AlMo in P3m1, No. 156
functional: r2SCAN
theoretical E<sub>g</sub>: 0.0 eV

HfGeO<sub>4</sub> in P-4m2, No. 115, 8 GPa
functional: PBE
lattice constant a: 3.421 angstrom
lattice parameter c: 5.332 angstrom
crystal density: 8.384 g cm⁻³
average nearest-neighbour interatomic distance: 1.945 angstrom
shortest center-to-vertex distance in the Ge coordination polyhedron: 1.915 angstrom
distance from Ge to its farthest first-shell neighbor: 1.915 angstrom

TlLuS<sub>2</sub> in R-3m, No. 166, [0001] axis strained uniaxially by +1%
functional: PBEsol
energy difference ΔE with respect to the unstrained lattice: 0.530 meV per atom
tension-positive uniaxial stress: 0.807 GPa

orthorhombic RuB<sub>2</sub>
functional: PBEsol
atomic volume: 9 Å³/atom
expt.: volume 8.97 Å³/atom (diffraction)